Computed values

| Compound | Symmetry | Functional | Remark | V/N [Å^3/atom] | measured |
|---|---|---|---|---|---|
| tetragonal In4AuNi | P4/mmm, No. 123 | PBEsol | - | 21.1 | - |
| orthorhombic HgZn2S3 | Cmc2_1, No. 36 | r2SCAN+D3(BJ)-ATM+SOC | - | 21.1 | - |
| orthorhombic Cd7ZnS2Se4Te2 | Imm2, No. 44 | Stillinger-Weber (force field) | - | 27.7 | - |
| β-NaS | P63/mmc | PBEsol | - | 21.6 | NaS (R-3m): volume = 26.23 Å³/atom (diffraction) |
| rhombohedral Zn8Se4TeS3 | R3m, No. 160 | PBEsol | - | 21.8 | - |
| GaB4As2P2Sb | P1 | PET-OMAD-S (machine-learned potential) | - | 14.9 | - |
| tetragonal InRh5Ta4 | P4/mmm, No. 123 | PBEsol | - | 15.5 | - |
| orthorhombic Nb2TiSi6 | C222, No. 21 | r2SCAN | - | 14.4 | - |
| monoclinic Al2Cu2STe3 | C2, No. 5 | r2SCAN | - | 24.8 | - |
| rhombohedral SnMnAgTlBr6 | R3, No. 146 | HSE06 | - | 31.9 | - |
| monoclinic Al4CuNi2 | Cm, No. 8 | EAM (force field) | doubtful: it relaxed to a cell whose proportions differ from the given one's by over 8% | 14.4 | - |
| tetragonal Ga4Cu8Mn2TiHf | I4/mmm, No. 139 | PBEsol | - | 13.2 | - |